DFT results

At the MS1 level, Ir$_2$RhCu (P4mm) shows a volume of 13.2 Å³ per atom.

At the PBEsol level, Ba2Cu (P-3m1) shows a volume of 44.9 Å³ per atom.

According to LDA, ZrRuNiGa (F-43m) has a volume of 14.3 Å³ per atom.

According to HSE03, Hg2Cd4TeSSe4 (Cm, monoclinic) has a volume of 29.6 Å³ per atom.

At the MS-PBEl level, Na$_3$TaS$_4$ (I-42m) shows a volume of 29.1 Å³ per atom.

According to r²SCAN, Rb$_2$NaBeF$_6$ (Fm-3m) has a volume of 13.6 Å³ per atom.

At the PBEsol level, HfTe (P-6m2) (under 2 GPa pressure) shows a volume of 22.3 Å³ per atom.

At the SCAN+rVV10 level, Ta4Ru3Al (P4/mmm) shows a volume of 15.8 Å³ per atom.

According to PET-OMAD-S+D3(BJ) (machine-learned potential), MgTiN2 (R-3m) (at 4.5 GPa) has a volume of 9.2 Å³ per atom.

At the PET-OMat-S (machine-learned potential) level, HgSc4Sb4S (R3m, no. 160) shows a volume of 34.4 Å³ per atom.

According to PET-MAD-S 1.6+D3(BJ) (machine-learned potential), Y$_3$CuSnS$_7$ (P6$_3$) (+1% equibiaxial strain in (0001)) has a volume of 21.1 Å³ per atom.

At the PBEsol level, TaPt$_2$Al (P4/mmm) shows a volume of 15.1 Å³ per atom.

According to PET-OMat-S (machine-learned potential), Ti3Zr (Cmmm) has a volume of 18.8 Å³ per atom.

At the HSE06 level, MgLaPtGe$_2$ (I-4m2) shows a volume of 19.9 Å³ per atom.

According to r²SCAN, Li2Mg2AsP (P-4m2) (2 + 2 superlattice) has a volume of 18.6 Å³ per atom.

According to HSE06, ordered In$_2$S$_{0.5}$Se$_{0.5}$ (C2/m) (-1% equibiaxial strain in (001)) has a volume of 26.6 Å³ per atom.

At the r²SCAN level, CaLaPdZn$_2$ (C2) shows a volume of 22.5 Å³ per atom.

At the GFN1-xTB (tight binding) level, GaAl4P5 (I-4) (+1.6% biaxial strain in the (001) plane) shows a volume of 22.0 Å³ per atom.

At the HSE12+SOC level, LuMo5 (P4/mmm) (-0.5% uniaxial strain along [100]) shows a volume of 16.8 Å³ per atom.

At the MACE-MPA-0 (machine-learned potential) level, VNbC$_2$ (Pmm2) shows a volume of 10.6 Å³ per atom.

At the PET-OMat-S (machine-learned potential) level, Al$_3$NAs$_2$ (I-4m2) (ε_[110] = -1.5%, uniaxial) shows a volume of 18.1 Å³ per atom.

According to r²SCAN, Y2ZnIn (Fm-3m) (+0.5% biaxial strain in the (110) plane) has a volume of 24.9 Å³ per atom.

According to PBEsol, SrLaAg$_2$Si$_2$ (P-3m1) has a volume of 23.5 Å³ per atom.

Measurements on Ga2S3 (Cc) find a volume of 21.34 Å³/atom (294 K, diffraction). At the HSE06 level, monoclinic Ga$_2$S$_3$ shows a volume of 22.3 Å³ per atom.

According to PBEsol, ZrTaNb$_2$ (Fm-3m) has a volume of 18.5 Å³ per atom.

At the r²SCAN level, Y$_3$AlIn$_2$O$_9$ (Cc) shows a volume of 13.2 Å³ per atom.

According to OFR2, TiZrGe$_2$As$_2$ (P4mm) has a volume of 17.5 Å³ per atom.

At the SCAN level, SnGe2SiO8 (Cmmm) shows a volume of 9.6 Å³ per atom.

Experimentally, CF5NS2 (P-1) has a volume of 15.72 Å³/atom (diffraction). At the r²SCAN+D3(BJ) level, CF$_5$NS$_2$ (P-1) shows a volume of 14.9 Å³ per atom.

At the PBEsol level, GaAl$_3$P$_3$Sb (P3m1) shows a volume of 22.3 Å³ per atom.

According to PBEsol, Zn3SSeTe (Imm2, no. 44) has a volume of 23.0 Å³ per atom.

According to MACE-MPA-0 (machine-learned potential), Ca$_3$AlO (Pm-3m) (ε_[110] = +0.5%, uniaxial) has a volume of 23.0 Å³ per atom.